DFT results

* Zn2SrGe2 [I4/mmm]: DFT-PBE near-Fermi-level density of states (DOS, window half-width ≈ 0.2 eV) 0.244 states/eV per atom
* ZrCaSc2O6 [R3]: rigid-ion Morse (force field) incompressibility 176 GPa
* full-Heusler MnCo2Sb: DFT-PBEsol ⟨v_F⟩ 4.309 10⁵ m/s, largest single-site spin moment (m_max) 3.352 Bohr magnetons
* SiGe [Cm]: PET-MAD-S 1.6 (machine-learned potential) incompressibility 78 GPa
* Bi2SeTe2, free-standing 2D crystal: DFT-r2SCAN electron effective mass m* 0.12 m0
* AlGa3N3P [P3m1]: DFT-PBE formation energy from the elements -0.37 eV atom⁻¹
* ABW-type AlCsSiO4, [010]–[001] shear strain: +3.6%: DFT-HSE06 calculated band-gap energy 6.44 eV
* CaCd2P2 [P-3m1]: DFT-PBE electron effective mass m* 0.10 m0
* Pb2SeTe [P4mm], -1% uniaxial strain along [001]: MACE-MPA-0 (machine-learned potential) lowest Γ-point phonon frequency excluding acoustic modes (imaginary reported as negative) -41.28 cm-1
* hcp Ru, at 6 GPa: WC near-Fermi-level density of states (DOS, window half-width ≈ 0.2 eV) 0.768 states/eV per atom, ⟨v_F⟩ 6.796 10⁵ m/s
* Cd3HgZn2Se6 [P3m1], -0.75% biaxial strain in the (0001) plane: Stillinger-Weber (force field) strain energy per atom 1.103 meV/atom, avg. in-plane stress (+ = tension) -0.916 GPa
* ordered In0.375Ga0.625Sb [Pm], uniaxial [001] strain of +1%: DFT-PBE unit cell dimension a 7.802 Å, length of lattice vector b 4.503 Å, cell parameter along the c axis 15.10 Å, crystallographic density D_x 5.303 g/cm³, mean nearest-neighbour distance 2.728 Å, shortest Ga–neighbor distance in the first coordination shell 2.676 Å
* Ge2BiAsTe5 [P3m1]: PET-OMat-S (machine-learned potential) (remark: doubtful: it includes the strain energy of another functional's geometry) formation energy from the elements -0.10 eV atom⁻¹
* W3ZrSi8 [Cm]: DFT-PBEsol volume 14.4 Å3/atom
* Nb2TaC3 [I4/mmm], fixed TaNb2N3 cell: DFT-PBE mean nearest-neighbour distance 2.199 Å, average C-site bond length (6 nearest neighbors) 2.211 Å
* AlBN2 [P-6m2], at 1 GPa: MACE-MPA-0+D3(BJ) (machine-learned potential) (remark: without LO-TO splitting) highest phonon wavenumber at q = 0 (without LO–TO splitting) 1252 cm-1
* α-GeSe: rev-vdW-DF2 formation energy from the elements -0.25 eV atom⁻¹ [measured: formation enthalpy = -50.3 kJ/mol, or -0.261 eV/atom (298.15 K, fluorine combustion calorimetry)]
* TiZrCaSrO6 [F-43m]: DFT-PBE formation energy from the elements -3.14 eV atom⁻¹
* Pd2TeSeS2, free-standing 2D crystal, under an in-plane biaxial strain of +2%: DFT-r2SCAN (remark: doubtful) valence band maximum below the vacuum level 5.49 eV
* AgCuAl [I4mm]: PET-OMAD-S (machine-learned potential) lowest Γ-point phonon frequency excluding acoustic modes (imaginary reported as negative) 144.9 cm-1
* orthorhombic tridymite (SiO2) [C222_1]: DFT-PBEsol unit cell dimension a 5.001 Å, length of lattice vector b 8.877 Å, cell parameter along the c axis 8.315 Å, crystallographic density D_x 2.162 g/cm³, mean nearest-neighbour distance 1.615 Å, shortest Si nearest-neighbor distance 1.610 Å [measured: a = 5.034, b = 8.755, c = 8.212 Å (diffraction, on the paper's own axes), density = 2.26 g/cm³ (α-tridymite)]
* ordered GaSe0.25S0.75 [P3m1]: PBE+D3(BJ) electron effective mass m* 0.18 m0
* AuPdSb [P4/nmm]: MACE-MPA-0 (machine-learned potential) volume 21.7 Å3/atom
* ZnLiPO4 [I-4], uniaxial [001] strain of -2%: DFT-PBEsol unit cell dimension a 4.767 Å, cell parameter along the c axis 7.272 Å, crystallographic density D_x 3.363 g/cm³, mean nearest-neighbour distance 1.672 Å, shortest Li–neighbor distance in the first coordination shell 1.987 Å, maximum distance from Li to its first-shell neighbors 1.987 Å
* ZnTiWO6 [Cm]: PET-OMat-S+D3(BJ) (machine-learned potential) lowest Γ-point phonon frequency excluding acoustic modes (imaginary reported as negative) 26.10 cm-1
* Ba2ZrTiO6 [Pmm2], -0.75% uniaxial strain along [001]: rigid-ion Morse (force field) (remark: doubtful) strain energy per atom 0.647 meV/atom, stress along the uniaxial loading direction (positive for tension) -2.019 GPa
* ZrFe2SrO6 [P4/mmm]: TPSS near-Fermi-level density of states (DOS, window half-width ≈ 0.2 eV) 0.501 states/eV per atom, spin polarisation near the Fermi level -80.00 %, largest single-site spin moment (m_max) 0.981 Bohr magnetons
* FeSb [Cmcm], +0.5% (001) biaxial strain: PET-OMat-S (machine-learned potential) volume 17.6 Å3/atom
* L12 InPt3: DFT-PBEsol density of states at the Fermi level 0.808 states/eV per atom, ⟨v_F⟩ 3.844 10⁵ m/s, Voigt–Reuss–Hill shear modulus 76.37 GPa, VRH Young's modulus 206.2 GPa, single-crystal elastic constant C11 300.3 GPa, single-crystal elastic constant C12 194.2 GPa
* Fe2BiScO6 [R3]: MACE-MPA-0 (machine-learned potential) incompressibility 131 GPa
* NiCoSi4 [R-3m], -2% (10-10) biaxial strain: DFT-PBEsol volume 12.4 Å3/atom
* Cu3Ti-type SnCu3, -1.5% (001) biaxial strain: DFT (LDA) unit cell dimension a 4.145 Å, length of lattice vector b 5.306 Å, cell parameter along the c axis 4.838 Å, crystallographic density D_x 9.655 g/cm³, mean nearest-neighbour distance 2.560 Å, shortest Cu–neighbor distance in the first coordination shell 2.528 Å [measured: SnCu3 (Pmmn): a = 4.32, b = 5.49, c = 4.74 Å (diffraction, on the paper's own axes); unstrained SnCu3 (orthorhombic Cu3Ti type, Pmmn): density = 8.9 g/cm³]